Calculations on intermetallic Mo3Rh2Cu3 (R32, no. 155) with optB88-vdW (remark: doubtful: it includes the strain energy of another functional's geometry) yield an energy of formation of 0.15 eV/atom. Calculations on the lithium copper bismuth sulfide Li2CuBiS4 (Pc, no. 7) with PET-MAD-S 1.6 (machine-learned potential) (remark: without LO-TO splitting) yield a top optical phonon of 367 cm-1. Calculations on ZrFeH (Pmma) with DFT (r2SCAN) yield a volume of 11.7 Å³/atom. With SevenNet-0 (machine-learned potential), we obtain for intermetallic Mn5ZnGa4 (P4/mmm, no. 123) a lowest optical phonon at the zone centre (negative if imaginary) of 51.89 cm⁻¹. Calculations on the zinc lead tin sulfide Zn2Pb3SnS6 (P3m1, no. 156) (using the Cd2Pb3SnS6 cell parameters) with hybrid DFT (HSE06) yield a calculated smallest direct gap of 0.826 eV. Calculations on the platinum palladium sulfide Pt3PdS8 (R-3m, no. 166) with HSE06+D3(BJ) yield a calculated smallest direct gap of 1.250 eV. Calculations on intermetallic Mg4IrPtAl2 (P-6m2, no. 187) (under 4 GPa) with WC yield a volume of 16.9 Å³/atom. With DFT (r2SCAN), we obtain for γ-Ni2O4Si (+3% equibiaxial strain in (001), other strain components zero) a hole mass (harmonic mean over directions) of 1.341 m_e, a largest spin moment on one atom of 1.674 μB, an energy relative to the unstrained cell of 24.41 meV/atom and a mean in-plane stress, positive in tension of 13.35 GPa. When Ni2O4Si (Pnma) is measured, the ordered moment is 2.08 μB (for Ni, the larger of two sites' moments, at 2 K, by neutron diffraction, on a powder). Calculations on the strontium osmium fluoride SrOsF6 (R-3m, no. 166) with DFT-PBEsol yield an energy of formation of -2.47 eV/atom. With hybrid DFT (HSE06), we obtain for the gallium tantalum bismuth oxide Ga2TaBiO8 (Cmmm, no. 65) (under 6 GPa) a calculated smallest direct gap of 1.909 eV. Calculations on the copper aluminum bromide CuAlBr4 (I-4, no. 82) with DFT-PBEsol (remark: without LO-TO splitting) yield a top optical phonon of 379 cm-1. With r2SCAN+rVV10, we obtain for AlBNP (C2/m, no. 12) (under 10 GPa) a calculated smallest direct gap of 1.836 eV. With B3PW91, we obtain for Ge7Si (P-4m2, no. 115) a calculated smallest direct gap of 1.439 eV. With DFT (r2SCAN), we obtain for HfZrTi6Ge4 (Amm2) a volume of 17.1 Å³/atom. Calculations on LaMgPS (R-3m, no. 166) with PET-MAD-S 1.6 (machine-learned potential) yield a volume of 24.8 Å³/atom. With HISS, we obtain for CaGeIrSn (Cmc2_1, no. 36) (under 2 GPa) a calculated band gap of 0.00 eV. With DFT-PBEsol, we obtain for the sodium silver tantalum nitride NaAgTa2N4 (P1, no. 1) (under 8 GPa) a hole mass (harmonic mean over directions) of 1.213 m_e. Calculations on As4Nb3Te4V (C2, no. 5) (under 4 GPa) with DFT (r2SCAN) yield a longest distance from V to its first shell of neighbours of 3.074 Å and a change in volume of -4.370 %. With DFT-PBEsol, we obtain for the magnesium yttrium tin oxide MgY2SnO6 (P-6m2, no. 187) a hole mass (harmonic mean over directions) of 1.429 m_e. Calculations on Al3Au2GaMn2Rh4Ti4 (Fmm2, no. 42) with PET-OMAD-S (machine-learned potential) yield a volume of 13.9 Å³/atom. Calculations on AsGaInSb (P4/mmm, no. 123) with DFT (LDA) yield a density of states within about 0.2 eV of the Fermi level of 0.529 states/eV per atom and a mean Fermi velocity of 8.547 10⁵ m/s. Calculations on the rhenium oxide ReO3 (P6/mmm, no. 191) (using the WO3 cell parameters) with DFT (r2SCAN) yield a lowest optical phonon at the zone centre (negative if imaginary) of 68.54 cm⁻¹. Calculations on Cs6F2O8STe (F-43m, no. 216) with DFT-PBEsol yield a calculated band gap of 2.34 eV. With hybrid DFT (HSE06), we obtain for intermetallic Mn5Pt (Cmmm, no. 65) a net moment of 0.00 μB/atom.